Computed values

compound, space group, system, method, remark, result, lab value
Zn₃Al₂, I4/mmm, -, r²SCAN-L, doubtful: it includes the strain energy of another functional's geometry, formation energy 0.04 eV/atom, -
Ti₃Mo₂WGe₂Si, Amm2, -, MACE-MPA-0 (machine-learned potential), -, volume 15.6 Å³/atom, -
Ag₂ZnSnS₄, I4̄2m, +0.5% equibiaxial strain in (001), evGW@r²SCAN, -, calculated smallest direct gap 1.400 eV, -
GaAl₃P₂Sb₂, P4̄m2, -, r²SCAN+D4+SOC, -, mean electron effective mass 0.40 m_e, -
CoPt3O6, Cmmm, at 8 GPa, vdW-DF2, not the ground state, net magnetic moment 0.30 μB/atom, -
PbN₃Cl, P2₁/m, +0.8% uniaxial strain parallel to [001], DFT-PBEsol, -, calculated band gap 2.78 eV, -
WPt₅, P6̄2m, -, EAM (force field), -, lowest optical phonon at the zone centre (negative if imaginary) 51.76 cm⁻¹, -
Mo2Rh3Ag3, Amm2, -, DFT-HSE06, -, density of states within about 0.2 eV of the Fermi level 0.630 states/eV per atom, -
LiInTe₂, P3̄m1, -, DFT-r2SCAN, -, volume 27.4 Å³/atom, -
AuAg, P6̄m2, -, HSE12s, -, volume 22.2 Å³/atom, -
Lu2Sn2O7, Fd-3m, -, DFT-r2SCAN, doubtful: two programs disagree under PBEsol, density 8.502 g/cm³, -
Hf₂Nb₄CN₅, P3m1, -, DFT-HSE06, -, calculated band gap 0.00 eV, -
AgGa3As2Te2, P-4m2, -, optB88-vdW, without LO-TO splitting, highest zone-center phonon frequency 316 cm-1, -
TlGa4AlP6, P3m1, -, DFT-HSE06, -, mean electron effective mass 0.29 m_e, -
AgBSe2, Cc, at 2 GPa, DFT-PBEsol, -, lowest optical phonon at the zone centre (negative if imaginary) 38.79 cm⁻¹, -
Sc₂C, R3̄m, -, DFT-r2SCAN, -, lattice constant a 3.335 Å; lattice constant c 16.56 Å; density 3.183 g/cm³; mean distance to the nearest neighbour 2.285 Å; mean distance from Sc to its 3 nearest neighbours 2.285 Å, "a = 3.337, c = 16.346 Å (295 K, powder X-ray diffraction)"
Ba₂IrCu, R3m, +0.75% equibiaxial strain in (0001), DFT-HSE06, doubtful, mean Fermi velocity 3.145 10⁵ m/s, -
NaLiTe, P-62m, -, MACE-MPA-0 (machine-learned potential), -, elastic constant C44 17.14 GPa; Poisson's ratio (Hill average) 0.203; longitudinal speed of sound in a polycrystal 3.744 km/s; transverse speed of sound in a polycrystal 2.284 km/s; elastic Debye temperature 257.2 K, -
IrCrO₄, Cmmm, -, SevenNet-0 (machine-learned potential), -, highest zone-centre vibration of the computed cell 693.9 cm⁻¹, -
Sc₃YAlN₅, I4mm, -, DFT-r2SCAN, -, mean electron effective mass 0.24 m_e, -
SbF₃, Ama2, 2 GPa, r²SCAN+D3(BJ), -, calculated band gap 5.18 eV, SbF3 (Ama2) at ambient pressure: optical gap = 4.3 eV (UV-vis-NIR absorption edge)
Ge₂Sn₅Si, Cmm2, -, GFN1-xTB (tight binding), doubtful: it relaxed to a cell whose proportions differ from the given one's by over 8%, volume 30.2 Å³/atom, -
wurtzite CdTe, P63mc, -, DFT-PBEsol, doubtful, static dielectric constant 11.4, "CdTe (F-43m): static permittivity = 10.5 (single crystal, 293 K, chemically polished, infrared reflectivity)"
ZrTaSnSe₆, P3m1, -, rVV10, -, elastic constant C33 44.47 GPa; elastic constant C44 10.53 GPa; Poisson's ratio (Hill average) 0.258, -
ZrTiAu, Imma, -, DFT-PBEsol, doubtful, phonon-limited resistivity at 300 K 102.5 μΩ cm, -
In₂O₃, Pbcn, -, r²SCAN+D3(BJ)-ATM, without LO-TO splitting, highest zone-center phonon frequency 624 cm-1, "In2O3 (cubic bixbyite, Ia-3): highest zone-centre phonon = 628 cm⁻¹ (powder, 300 K, Raman scattering)"
Ag₃VTe₄, P4̄3m, -1% equibiaxial strain in (110), DFT-r2SCAN, -, lowest optical phonon at the zone centre (negative if imaginary) 33.27 cm⁻¹, -
Sr₂Fe₂OS₂H₂, I4/mmm, lattice parameters set to Sr₂Fe₂OS₂F₂ values, DFT-PBEsol, -, lowest optical phonon at the zone centre (negative if imaginary) 41.25 cm⁻¹, -
ZrNbAlC, P6̄m2, -, PBEsol+DMFT, -, largest lasting moment of a d shell in the paramagnet 0.037 μB; largest instantaneous moment of a d shell 1.694 μB; mass enhancement of the quasiparticles 1.029, -
PbSiTeO₆, P312, -, DFT-PBEsol, -, lowest optical phonon at the zone centre (negative if imaginary) 82.50 cm⁻¹; mean electronic relative permittivity 4.340; long-wavelength refractive index (mean over directions) 2.083; birefringence (extraordinary less ordinary index) -0.016, -
Pt₂Cu₅Ni, I4/mmm, +2% equibiaxial strain in (100), r²SCAN+SOC, -, "energy relative to the unstrained cell 9.253 meV/atom; mean in-plane stress, positive in tension 5.986 GPa", -
Cu₂InGaSe₄, I4̄, -1% uniaxial strain parallel to [110], DFT-r2SCAN, without LO-TO splitting, highest zone-center phonon frequency 234 cm-1, -